Si3Ge2Sn (I-4m2, No. 119), [001] axis strained by -3.6%, remaining dimensions unchanged
functional: r²SCAN
remark: without LO-TO splitting
highest Γ-point phonon frequency: 479 cm^-1

KIn2F7 (Cmmm, No. 65)
functional: PET-MAD-S 1.6 (machine-learned potential)
remark: without LO-TO splitting
highest Γ-point phonon frequency: 548 cm^-1

CrMo3Ru2 (R-3m, No. 166), biaxial ε∥ = -1.2%, (11-20) plane
functional: HSE06
remark: without LO-TO splitting
highest Γ-point phonon frequency: 407 cm^-1

LuBrI2 (P21/m, No. 11), biaxial ε∥ = +1.5%, (010) plane
functional: r²SCAN+D3(BJ)
remark: without LO-TO splitting
highest Γ-point phonon frequency: 164 cm^-1

GaSb (Pa-3, No. 205)
functional: GGA-PBEsol
remark: without LO-TO splitting
highest Γ-point phonon frequency: 202 cm^-1
lab value: GaSb (zinc blende, F-43m): highest zone-centre phonon 225.6 cm⁻¹ (Raman scattering)

cubic ZnO2, biaxial ε∥ = +1%, (110) plane
functional: r²SCAN+D4
remark: without LO-TO splitting
highest Γ-point phonon frequency: 881 cm^-1

GaAl2N3 (Imm2, No. 44), at a pressure of 6 GPa
functional: GGA-PBEsol
remark: without LO-TO splitting
highest Γ-point phonon frequency: 745 cm^-1

Ba4AsSe2Br (P2/m, No. 10)
functional: HSE06
remark: without LO-TO splitting
highest Γ-point phonon frequency: 141 cm^-1

ordered ZrS1.75Te0.25 (R3m, No. 160), cell parameters taken from Sn4S7Te
functional: r²SCAN
remark: without LO-TO splitting
highest Γ-point phonon frequency: 322 cm^-1

anti-rutile Ti2N
functional: HSE06
remark: without LO-TO splitting
highest Γ-point phonon frequency: 661 cm^-1

Cd2HgZnTe4 (P3m1, No. 156), +4.5% shear, axes [0001] and [11-20]
functional: HSE06
remark: without LO-TO splitting
highest Γ-point phonon frequency: 177 cm^-1

NbWMo4 (Cmmm)
functional: HSE06
remark: without LO-TO splitting
highest Γ-point phonon frequency: 292 cm^-1